Calculated properties

Crystal & Space group & Functional & Volume [Å³/atom] & expt. \\
\hline
Sr$_{5}$Ge$_{2}$Te$_{2}$ & Cmce, #64 & r²SCAN & 33 & - \\
monoclinic Nb2TaRbO8 & C2/c, no. 15 & r2SCAN+rVV10 & 14 & - \\
Heusler Ni$_{2}$ZnGe & - & PBEsol & 12 & - \\
K2Zr5Pt4Sn3Bi2Te2 & I-4m2 & r2SCAN+rVV10 & 26 & - \\
BN & P$\bar{6}$m2, #187 & r²SCAN & 9 & BN (F-43m): volume 5.91 Å³/atom (diffraction) \\
PrMgNi4 & F-43m & r²SCAN & 15 & - \\
MgBe2Ga2N4 & P-3m1 & r²SCAN & 9 & - \\
Na$_{5}$Fe$_{4}$(AsO$_{4}$)$_{5}$(SeO$_{4}$) & I$\bar{4}$c2, #120 & r2SCAN+rVV10 & 12 & - \\
Ba$_{3}$PtZrSe$_{4}$S$_{2}$ & Cc, #9 & r²SCAN & 29 & - \\
Pt$_{5}$Cu & I4/mmm, #139 & PBEsol & 14 & - \\
CaBiZnVO$_{6}$ & Pnma, #62 & r²SCAN & 14 & - \\
Y4C5 & Pbam & r²SCAN & 16 & - \\
ScGe & P6$_{3}$/mmc, #194 & r²SCAN & 21 & - \\
FeSbO4 & P-421m & HSE06 & 11 & - \\
Cs$_{2}$Zr$_{3}$Nb$_{6}$Sn$_{4}$C$_{6}$ & R$\bar{3}$, #148 & r²SCAN & 21 & - \\
Co$_{2}$Ni$_{5}$Al & P4/mmm, #123 & r²SCAN & 11 & - \\
HfTaMoPb & C2/m, #12 & r²SCAN & 21 & - \\
Sc$_{10}$C$_{4}$O$_{7}$ & P$\bar{1}$, #2 & r²SCAN & 12 & - \\
HfRe & Pm$\bar{3}$m, #221 & r²SCAN & 17 & - \\
Hf$_{2}$Si & I4/mcm, #140 & r²SCAN & 19 & - \\
Zr$_{2}$RuSb$_{2}$ & F$\bar{4}$3m, #216 & r²SCAN & 23 & - \\
CsSrBr$_{3}$ & Pnma, #62 & r²SCAN & 41 & - \\
Ba2PdSi3 & Pmm2 & r2SCAN+rVV10 & 25 & - \\
Rb2CdSn2S4 & Iba2 & r²SCAN & 31 & - \\
Ga$_{3}$SbO$_{6}$F$_{2}$ & P$\bar{3}$1c, #163 & rev-vdW-DF2 & 13 & - \\
Cs$_{2}$CuP & Cmcm, #63 & r2SCAN+rVV10 & 32 & - \\
MnRuAl$_{2}$ & Fm$\bar{3}$m, #225 & OFR2 & 13 & - \\
Y$_{24}$UMo$_{3}$O$_{48}$ & R$\bar{3}$, #148 & r²SCAN & 14 & - \\
Cd$_{4}$AlCrO(BF$_{4}$)$_{4}$F$_{11}$ & P1, #1 & r2SCAN+rVV10 & 12 & - \\
Ho2ScRu2Si3 & Cmcm & r²SCAN & 18 & - \\
CsY16Ni14Bi14Te4 & Pm & r2SCAN+rVV10 & 25 & - \\
Sn$_{2}$GeO$_{6}$ & P$\bar{4}$2$_{1}$m, #113 & HSE06 & 11 & - \\